First-principles data

AM05 gives fayalite (ferrous orthosilicate) a lattice parameter a of 9.946 Å, a lattice parameter b of 5.815 Å and a c-axis length of 5.011 Å. Experimentally, Fe2SiO4 (Pnma) has a = 4.816, b = 10.447, c = 6.083 Å (olivine, 10 K, Pbnm setting, neutron powder diffraction, on the paper's own axes).